DFT results

PBE+D3(BJ) predicts that InGa3TeSe3 (space group P3m1) (-0.75% biaxial strain in the (0001) plane) has a lattice constant a of 3.883 Å, a lattice constant c of 16.40 Å, a density of 5.338 g/cm³, a mean distance to the nearest neighbour of 2.538 Å, a shortest distance from Te to its first shell of neighbours of 2.627 Å and a longest distance from Te to its first shell of neighbours of 2.627 Å.

PET-OMAD-S (machine-learned potential) predicts that ε-FeSi (remark: without LO-TO splitting) has a top optical phonon of 467 cm-1. As measured, FeSi (P213) has a highest zone-centre phonon of 436 cm⁻¹ (cubic B20, Raman scattering).

PBE predicts that Pd3Ni3GeSi2 (space group P-6) has a density of states within about 0.2 eV of the Fermi level of 0.249 states/eV per atom.

PBE gives C2Si3 (space group R3m) a calculated band gap of 0.0 eV.

PBE gives Mn3SnO (space group R-3m) a density of 7.296 g/cm³, a mean distance to the nearest neighbour of 2.204 Å, a lattice constant a of 5.696 Å, a lattice constant c of 7.279 Å and a mean distance from the O site to its 6 nearest neighbours of 2.043 Å.

PBE predicts that Al6P5As (space group P3m1) (at 3 GPa) has a calculated smallest direct gap of 2.201 eV.

PET-OMat-S (machine-learned potential) predicts that Fe (space group Fm-3m) has a shear modulus (Hill average) of 99.85 GPa, a Young's modulus (Hill average) of 229.2 GPa, an elastic constant C11 of 168.2 GPa, an elastic constant C12 of 78.36 GPa, an elastic constant C44 of 169.0 GPa and a Poisson's ratio (Hill average) of 0.147. Experiment gives Fe (Im-3m) a shear modulus of 82 GPa (polycrystal, electrolytic) and a Poisson's ratio of 0.291 (isotropic-solid value). Experiment gives Fe (bcc, Im-3m) a Young's modulus of 211 GPa.

PBEsol predicts that BaSrZr2O6 (space group Amm2) has a mean electron mass of 0.51 m_e.

PBE+U predicts that CoV2P2O10 (space group P2_1/c) has an energy of formation of -2.5 eV/atom.

PET-MAD-S 1.6 (machine-learned potential) predicts that HfZrSiTa (space group Pm) (remark: without LO-TO splitting) has a top optical phonon of 421 cm-1.

PW91 gives Sn2ZnS3 (space group P3m1) a calculated smallest direct gap of 1.457 eV.

vdW-DF2 gives MgZnSe2 (space group P3m1) a volume of 27 Å³/atom.

PBE predicts that MgZn3Sn2Si2N8 (space group C2) (+1.2% uniaxial strain along [100]) has a lattice constant a of 6.681 Å, a lattice constant b of 8.895 Å, a lattice constant c of 6.608 Å, a density of 5.295 g/cm³, a mean distance to the nearest neighbour of 1.887 Å and a shortest distance from Sn to its first shell of neighbours of 2.076 Å.

PBEsol predicts that rutile HfO2 has an energy of formation of -3.6 eV/atom. Experimentally, HfO2 (phase not stated) has a formation enthalpy of -1113.7 kJ/mol.

r²SCAN predicts that high-temperature clinoenstatite (MgSiO3) (-1.5% biaxial strain in the (001) plane) has a volume of 11 Å³/atom. Measurements on unstrained MgSiO3 (Pbca) find a volume of 10.43 Å³/atom (diffraction).

PBEsol gives AuNiO2 (space group P6_3/mmc) (+3% uniaxial strain along [1-100], other dimensions held) a mean distance to the nearest neighbour of 1.975 Å, a shortest distance from Au to its first shell of neighbours of 2.054 Å and a longest distance from Au to its first shell of neighbours of 2.054 Å.

GW (G₀W₀@PBE) predicts that YScO3 (space group P3m1) has a calculated band gap of 5.6 eV. In experiments on YScO3 (amorphous), the band gap is 6.0 eV (film).

PBEsol gives BaSO3 (space group P21/m) (remark: without LO-TO splitting) a top optical phonon of 929 cm-1.

HSE06@PBE gives Ca2BiH (space group P-6m2) (at 6 GPa) a calculated smallest direct gap of 2.400 eV.

rev-vdW-DF2 gives MgSnO2 (space group P4mm) a volume of 18 Å³/atom.

LDA gives CsRbGe2Cl6 (space group Pm) (remark: doubtful) a hole mass (harmonic mean over directions) of 2.010 m_e.

r²SCAN gives SnBiSbTe4 (space group I-4m2) a volume of 35 Å³/atom.

LDA predicts that NbW3Se8 (space group Pmm2) (remark: doubtful) has a density of states within about 0.4 eV of the Fermi level of 0.267 states/eV per atom.

LDA gives SnGe (space group I-4m2) (+1% uniaxial strain along [110]) a volume of 23 Å³/atom.

PBEsol predicts that Ti7C3N4 (space group I4mm) has a calculated band gap of 0.0 eV.

PBEsol predicts that Ru2PtAg (space group P3m1) (+1.5% biaxial strain in the (0001) plane) has a calculated band gap of 0.0 eV.

r2SCAN+rVV10 gives InGaZnO4 (space group R3m) (-0.8% biaxial strain in the (0001) plane) a mean electron mass of 0.23 m_e. Measurements on unstrained InGaZnO4 (amorphous) find an electron mass of 0.34 m_e.

PBEsol+SOC predicts that fcc Ru has a density of states within about 0.2 eV of the Fermi level of 1.104 states/eV per atom and a mean Fermi velocity of 6.581 10⁵ m/s.

PBEsol gives Ag2InGaO4 (space group P2/m) a calculated band gap of 0.3 eV.

PBEsol predicts that Ba2LaTaO6 (space group R-3) has an energy of formation of -3.1 eV/atom.

EAM (force field) predicts that W2Pt (space group Fm-3m) has a volume of 19 Å³/atom.

CHGNet 0.3.0 (machine-learned potential) predicts that CoPtAl2 (space group P4/mmm) (-1% biaxial strain in the (001) plane) has an energy relative to the unstrained cell of 1.405 meV/atom and a mean in-plane stress, positive in tension of -1.722 GPa.